DFT results

| Compound | Symmetry | System | Theory | Remark | Highest phonon wavenumber at q = 0 (without LO–TO splitting) [cm-1] | lab value |
|---|---|---|---|---|---|---|
| WS2 | P63/mmc | -2.4% biaxial strain in the (0001) plane | PET-MAD-S 1.6+D3(BJ) (machine-learned potential) | without LO-TO splitting | 427 | WS2 (P63/mmc): highest zone-centre phonon = 438 cm⁻¹ (at 300 K, by infrared reflectance, on a pressed pellet) |